DFT results

We ran r2SCAN+SOC on hexagonal LaRh3Ga2 (space group P6/mmm) (remark: doubtful) and found that its density of states within about 0.2 eV of the Fermi level is 0.559 states/eV per atom.
We ran HSEsol on Heusler Co2FeSi (-3.6% uniaxial strain along [001], other dimensions held) and found that its density of states within about 0.2 eV of the Fermi level is 0.109 states/eV per atom, its spin polarisation near the Fermi level is 100 %, its largest spin moment on one atom is 3.271 μB, its energy relative to the unstrained cell is 18.28 meV/atom and its uniaxial stress, positive in tension is -15.29 GPa. When unstrained Co2FeSi (L2_1 full Heusler, Fm-3m) is measured, the ordered moment is 2.6 μB (for Fe, 300 K, XMCD at L2).
We ran optB88-vdW on hexagonal SrAuAs (space group P-6m2) (on the lattice of SrAuP) and found that its density of states within about 0.2 eV of the Fermi level is 0.164 states/eV per atom.
When orthorhombic BaNi2P4 is calculated with GGA-PBEsol, the density of states within about 0.2 eV of the Fermi level is 0.321 states/eV per atom.
We ran r2SCAN+rVV10+SOC on tetragonal Nb2Pd (space group P4/nmm) (at 2 GPa) and found that its density of states within about 0.2 eV of the Fermi level is 0.766 states/eV per atom.
When Nb2PtNi (space group I4/mmm) is calculated with WC, the density of states within about 0.2 eV of the Fermi level is 0.749 states/eV per atom and the mean Fermi velocity is 4.962 10⁵ m/s.
When rhombohedral GeSi6C (space group R3m) (+2.4% uniaxial strain along [1-100]) is calculated with GGA-PBEsol, the density of states within about 0.2 eV of the Fermi level is 0.055 states/eV per atom, the energy relative to the unstrained cell is 4.598 meV/atom and the uniaxial stress, positive in tension is 3.437 GPa.
When monoclinic P (space group P2/m) is calculated with HSE06+D3(BJ), the density of states within about 0.2 eV of the Fermi level is 0.004 states/eV per atom.
We ran SCAN on trigonal PdAuNiSn2 (space group P3m1) (+0.5% biaxial strain in the (10-10) plane) and found that its density of states within about 0.2 eV of the Fermi level is 0.376 states/eV per atom.
We ran N12 on monoclinic CaZnIn (space group C2/m) and found that its density of states within about 0.2 eV of the Fermi level is 0.410 states/eV per atom.
When trigonal Hf2TiSe4Te2 (space group P3m1) is calculated with DFT-LDA, the density of states within about 0.2 eV of the Fermi level is 0.262 states/eV per atom.
We ran GGA-PBEsol on orthorhombic Sc4AsP2Te (space group Cmmm) and found that its density of states within about 0.2 eV of the Fermi level is 0.257 states/eV per atom.